Simulation summary

rock-salt yttrium nitride (space group Fm3̄m), (110)-oriented surface, 8.6 Å slab by PBE (remark: doubtful: it includes the strain energy of another functional's geometry) → E_surf 2.29 J m-2
L12 tantalum trialuminide, Fe_Al center, 1 of 24 replaced by LDA → electronic DOS in a window of about ±0.4 eV centered on the Fermi energy 0.590 states/eV per atom, spin polarisation near the Fermi level -2.97 %, total magnetic moment per cell 0.549 μB, maximum local spin moment 0.685 μB
GaP (gallium phosphide) (space group R3̄m), Si_P center, +0.75% biaxial strain in the (0001) plane, 1/14 doping by PBE+D3 → calculated largest energy gap near the Fermi level 0.717 eV, calculated electronic gap between occupied and empty levels 0.000 eV [experiment: undoped GaP (zincblende, F-43m): band gap = 2.25 eV (indirect)]
RuPt (space group P6̄m2), (112̄0)-oriented surface, 9.6 Å slab by r2SCAN → work function Φ 4.91 eV
TiCuAl3 (space group P3m1), (11-20) surface, 6.2 Å film by PBE → electronic DOS in a window of about ±0.2 eV centered on the Fermi energy 0.769 states/eV per atom
TiZrCN (space group P4/mmm), neutral Va_N center, pure-element reservoirs, 32-atom supercell by PET-MAD-S 1.6 (machine-learned potential) → energy of formation 3.06 eV
CrF₂ (chromium(II) fluoride) (space group P2₁/c) by r2SCAN → maximum local spin moment 3.763 μB [experiment: ordered moment = 3.6 μB (for Cr, give or take 0.2, at 1.9 K, by neutron diffraction, on a powder)]
Ca₂SnP₂Cl₂ (space group Pm), Si_P center (site 2 of 4), 12.5% Si-doped by PBEsol+D3(BJ) → calculated electronic gap between occupied and empty levels 0.000 eV